Computed values

[r²SCAN] Y-Cu-Zn compound YCu4Zn2 [I4/mmm], neutral yttrium-on-copper antisite, 28-atom simulation cell, with respect to the elemental phases: formation energy = 1.61 eV
[optB88-vdW] Sr10Bi4O3 (strontium bismuth oxide) [I4/mmm]: density of states within about 0.4 eV of the Fermi energy = 0.454 states/eV per atom
[HSE06] InB4N5 [Cm]: calculated VBM–CBM gap = 3.50 eV
[rev-vdW-DF2] 2H-WS2 [P63/mmc], two-dimensional structure, 2 monolayers: E_vac − E_VBM = 5.55 eV [experiment: WS2 (R3m): ionisation energy 5.74 eV (film, 1 layer)]
[PET-OMat-S (machine-learned potential)] Ge7Sb [R3m]: highest Gamma-point phonon wavenumber of the calculated cell = 156.7 cm-1
[PBEsol+DMFT] Ti2FeIr2PdAl2 [P-4m2], indium dopant on an iridium site (8-fold site), 1/8 substitution: highest long-lived on-site d-electron moment in the paramagnetic (PM) phase = 0.835 μ_B, largest instantaneous d-electron local moment = 1.863 μ_B
[PBEsol] Cr4TiSe8 (chromium titanium selenide) [P-3m1]: density of states within about 0.4 eV of the Fermi energy = 0.473 states/eV per atom, spin polarization ratio near the Fermi energy = 43.92 %, largest local magnetic moment (spin contribution) = 2.670 μ_B
[MACE-MPA-0 (machine-learned potential)] Ta-Nb-Ru-Rh compound TaNbRu4Rh2 [Pmm2], neutral ruthenium vacancy defect (site 4 of 4), 32-atom simulation cell, with respect to the elemental phases: formation energy = 2.18 eV
[PBEsol] PtPd3P (platinum palladium phosphide) [C2/m], silver dopant on a platinum site, 1/6 substitution: substitution energy E_sub = 0.54 eV
[EAM (force field)] Fe-Co-Ni compound FeCoNi3 [Cmcm], (001) facet, 13.9 Å thick: E_surf = 1.85 J m-2
[HSE06] Na2CdSiSe4(100) slab [I-4], 10.0 Å thick: electron affinity (EA) = 3.14 eV
[MACE-MPA-0 (machine-learned potential)] ScGeO [P4/nmm]: heat of formation = -2.16 eV per atom
[GLLB-SC] K2TaNbO6 (potassium tantalum niobium oxide) [Imm2]: electron effective mass m* = 0.60 m₀
[PBEsol] La6IrO12 (lanthanum iridium oxide) [R-3], neutral interstitial lanthanum, 38-atom simulation cell, with respect to the elemental phases: formation energy = -3.39 eV
[HSE06] Rh4As4TeSe3 [R3]: bulk modulus K = 146 GPa
[r²SCAN] ScFeSi (scandium iron silicide) [I4/mmm], (100) facet, 3.8 Å thick (remark: doubtful): E_surf = 1.90 J m-2